First-principles data

| crystal | space group | system | theory | remark | result | expt. |
|---|---|---|---|---|---|---|
| C₁₀HgMn₂O₁₀ | P1̄, #2 | at p = 3 GPa | sX-LDA | - | theoretical smallest direct gap 3.384 eV | - |
| Sc₃Ir₂Ag₃ | P6̄2m, #189 | - | hybrid DFT (HSE06) | - | theoretical band gap 0.00 eV | - |
| Ca₂MgHg₄Ga₃ | P4̄m2, #115 | at the lattice parameters of Ca₂MgAu₄Ga₃ | hybrid DFT (HSE06) | - | density of states within about 0.2 eV of the Fermi level 0.336 states/eV per atom | - |
| MgNiPtIn | P4/mmm, #123 | - | SevenNet-0 (machine-learned potential) | without LO-TO splitting | highest zone-center phonon 255 cm⁻¹ | - |
| hafnium oxide | I4₁/amd, #141 | at the lattice parameters of AmO₂ | HSE06+BSE | - | binding energy of the lowest direct exciton 0.634 eV; energy of the lowest bright exciton 4.969 eV; refractive index at 589 nm with excitons 2.096 | unstrained HfO2 (phase not stated): refractive index 1.95 (infrared) |
| C₂N₄O₄Te₃ | C2/c, #15 | uniaxially strained by +3% along [100] | r²SCAN+D3(BJ) | - | theoretical band gap 0.65 eV | - |
| W₉Cu | Cmmm, #65 | - | PET-OMat-S (machine-learned potential) | without LO-TO splitting | highest zone-center phonon 220 cm⁻¹ | - |
| Cs₂SiH₆ | Fm3̄m, #225 | - | MS2 | - | electron effective mass 0.45 electron masses | - |
| Ti3NbFe2 | P4/mmm | - | DFT (LDA) | - | theoretical band gap 0.00 eV | - |
| CdHg₃MgSe₅ | Imm2, #44 | - | r²SCAN+D4 | - | theoretical band gap 0.30 eV | - |
| Br | I4/m | - | DFT (LDA) | - | theoretical band gap 1.50 eV | - |
| Mn₆GaGe | P6̄m2, #187 | - | DFT (LDA) | doubtful: it includes the strain energy of another functional's geometry | formation energy 0.43 eV per atom | - |
| Co₅Cu₃ | R3̄m, #166 | - | SevenNet-0 (machine-learned potential) | - | shear modulus (Hill average) 50.78 GPa; Young's modulus (Hill average) 137.5 GPa; elastic constant C11 236.2 GPa; elastic constant C12 122.3 GPa; elastic constant C13 110.4 GPa; elastic constant C33 257.3 GPa | - |
| Sc₂GeAt₂ | R3̄m, #166 | - | rev-vdW-DF2 | - | formation energy -1.10 eV per atom | - |
| PtSn4-type IrSn₄ | - | uniaxially strained by -1% along [001] | OFR2 | doubtful | density of states within about 0.2 eV of the Fermi level 0.383 states/eV per atom | - |
| RbNdS₂ | R3̄m, #166 | - | DFT-PBEsol | - | lattice constant a 4.142 Å; lattice constant c 22.62 Å; density 4.355 g/cm³; mean distance to the nearest neighbour 2.935 Å; shortest distance from Nd to its first shell of neighbours 2.808 Å; longest distance from Nd to its first shell of neighbours 2.808 Å | a = 4.194, c = 22.894 Å (293 K, diffraction) |
| Ti₄MoWNi₂ | P4/mmm, #123 | - | SevenNet-l3i5 (machine-learned potential) | - | elastic constant C44 51.27 GPa; Poisson's ratio (Hill average) 0.370; longitudinal speed of sound in a polycrystal 5.402 km/s; transverse speed of sound in a polycrystal 2.454 km/s; elastic Debye temperature 336.2 K | - |
| C₁₀Br₈ | P2₁/c, #14 | - | rVV10 | - | theoretical smallest direct gap 1.731 eV | - |
| Zr2Rh2GaAl | P-6m2 | - | LAK | - | density of states within about 0.2 eV of the Fermi level 0.588 states/eV per atom | - |
| W₅TiN₆ | P3m1, #156 | - | rVV10 | - | theoretical band gap 0.00 eV | - |
| C₆H₁₂N₂S₄ | P1̄, #2 | - | DFT (LDA) | - | volume 9.5 Å³ per atom | - |
| Cs2Sn2STe2 | C2/m | - | DFT-PBEsol | - | theoretical smallest direct gap 0.485 eV | - |
| Cs₂FeBrF₆ | I4/mmm, #139 | AFM, alternating (110) planes | N12-SX | - | magnetic moment 0.00 μB per atom | - |
| Tl2MnGeTe4 | I-42m | - | DFT-PBEsol | - | magnetic moment 0.00 μB per atom | - |
| KHg₂PSe₄ | I222, #23 | - | DFT (r2SCAN) | doubtful | theoretical band gap 0.56 eV | - |
| barium aluminum niobate | Fm3̄m, #225 | - | WC | doubtful: it includes the strain energy of another functional's geometry | formation energy -3.16 eV per atom | - |
| CdTiN2 | I-42d | - | DD-RSH-CAM | - | theoretical band gap 3.10 eV | - |
| In₅GaN₃As₃ | P3m1, #156 | at p = 20 GPa | DFT (r2SCAN) | - | lattice constant a 3.388 Å; lattice constant c 17.90 Å; density 8.496 g/cm³; mean distance to the nearest neighbour 2.401 Å; shortest distance from N to its first shell of neighbours 2.258 Å; longest distance from N to its first shell of neighbours 2.334 Å | - |
| 1T-hafnium disulfide | P3̄m1, #164 | - | rev-vdW-DF2 | - | volume 22.0 Å³ per atom | - |
| Al₅Sb₃Te₃ | Pmm2, #25 | - | TASK | - | hole mass (harmonic mean over directions) 0.864 m_e | - |
| Pt5PdS12 | C2/m | -0.8% uniaxial strain along [100] | rev-vdW-DF2 | - | hole mass (harmonic mean over directions) 0.980 m_e; energy relative to the unstrained cell 0.540 meV/atom; uniaxial stress, positive in tension -1.107 GPa | - |
| MgIrLi2 | P4/mmm | - | RPA@r²SCAN | doubtful: it includes the strain energy of another functional's geometry | formation energy -0.06 eV per atom | - |